Si2CGe in No. 160, (11-20) surface plane, d_slab = 3.4 Å by LDA → calculated direct band gap 1.029 eV
In2SeS in R3m, sheet, 2 layers by PBE+D3 → calculated direct band gap 1.226 eV
LiAgF2 in Pmn21, (100) surface, 4.7 Å film by rSCAN → calculated direct band gap 2.566 eV
Sn2SSe3 in No. 7 by r²SCAN+D3(BJ) → calculated direct band gap 1.174 eV
In2PAs in No. 160, (11-20) surface plane, d_slab = 4.2 Å by r²SCAN → calculated direct band gap 2.044 eV
MgZnCl4 in No. 10, freestanding sheet, layer count 2 by RPBE+D3 → calculated direct band gap 4.710 eV
Sr2HfSnO6 in I4/m, (100) surface, 5.8 Å film by PBEsol → calculated direct band gap 3.033 eV
CdHgZnTe3 in No. 44, (100) surface plane, d_slab = 9.0 Å by HSE06@PBE → calculated direct band gap 1.768 eV
zinc-blende GaAs in F-43m, (110) surface, 10.1 Å film by HSE06@PBE → calculated direct band gap 1.745 eV; vs lab value: bulk GaAs (cubic, F-43m): band gap = 1.42 eV (direct)
PbSnSSe in R3m, (11-20) surface, 8.4 Å film by HSEsol → calculated direct band gap 1.532 eV
CdI2-type tin diselenide, freestanding sheet, layer count 3 by HSE06 → calculated direct band gap 1.556 eV; vs lab value: bulk SnSe2 (CdI2 type (C6), P-3m1): smallest direct gap = 1.62 eV (direct transition, optical absorption)
GeSb2SeTe3 in R3m, sheet, 1 layer by PBE → calculated direct band gap 0.427 eV
zinc tin nitride in No. 29, (100) surface plane, d_slab = 14.8 Å by HSE06 → calculated direct band gap 0.744 eV
beta-magnesium chloride, freestanding sheet, layer count 3 by rVV10 → calculated direct band gap 5.415 eV; vs lab value: bulk MgCl2 (R-3m): band gap = 9.2 eV
Cd5S4Se in No. 44 by HSE06@PBE → calculated direct band gap 1.707 eV
B2NP in No. 160, (11-20) surface plane, d_slab = 8.7 Å by LAK → calculated direct band gap 1.564 eV
rhombohedral molybdenum disulphide by LDA → calculated direct band gap 1.778 eV
wurtzite gallium phosphide in No. 186, (11-20) surface plane, d_slab = 7.8 Å by HSE06@PBE → calculated direct band gap 2.658 eV; vs lab value: GaP (P63mc): band gap = 2.19 eV (nanostructure, film, 10 K, photoluminescence excitation)
α-cristobalite silica in No. 92, (001) surface plane, d_slab = 6.9 Å by LDA → calculated direct band gap 3.605 eV; vs lab value: bulk SiO2 (P42/mnm): optical gap = 8.75 eV (single crystal, 290 K, optical absorption threshold)
SnPt2S6 in P-31m, sheet, 1 layer by PBEsol → calculated direct band gap 2.012 eV
MgZnO2 in No. 160, (11-20) surface plane, d_slab = 4.8 Å by r²SCAN+rVV10 → calculated direct band gap 2.402 eV; vs lab value: MgZnO2 (alloy, P63mc): band gap = 4.5 eV (film)
lonsdaleite silicon, (11-20) surface plane, 15.3 Å thick hydrogen-passivated film by PBE → calculated direct band gap 1.182 eV; vs lab value: bulk Si (phase not stated): smallest direct gap = 3.4 eV (4.2 K, at Γ point)
rock-salt magnesium sulfide by HSE06@PBE → calculated direct band gap 4.966 eV
orthorhombic SZO in No. 62 by HSE06@PBE → calculated direct band gap 5.687 eV
lithium iodide, (110) slab, thickness t ≈ 11 Å by HSE06@PBE → calculated direct band gap 4.470 eV
zinc-blende gallium antimonide, (110) surface plane, d_slab = 11.0 Å by revPBE → calculated direct band gap 0.709 eV; vs lab value: bulk GaSb (cubic, F-43m): band gap = 0.7 eV (300 K)
CuPt-ordered InGaP2 in R3m, (11-20) surface, 4.0 Å film by r²SCAN → calculated direct band gap 2.372 eV; vs lab value: bulk Ga0.5In0.5P (CuPt-ordered, R3m): band gap = 1.85 eV (298 K, ordered alloy, smallest gap observed)
HfGeTe4 in No. 36, (110) surface plane, d_slab = 7.7 Å by HSE06@PBE → calculated direct band gap 1.228 eV
elpasolite Cs2KScCl6 in No. 225, (110) surface plane, d_slab = 7.8 Å by LDA → calculated direct band gap 3.968 eV
Zn2Sn2GeO8 in C2/m, (100) surface, 15.6 Å film by PBEsol → calculated direct band gap 1.807 eV
ZrGeTe4 in Cmc21 by r²SCAN → calculated direct band gap 0.750 eV
lithium arsenide in No. 191, (11-20) surface plane, d_slab = 9.0 Å by HSE06@PBE → calculated direct band gap 1.966 eV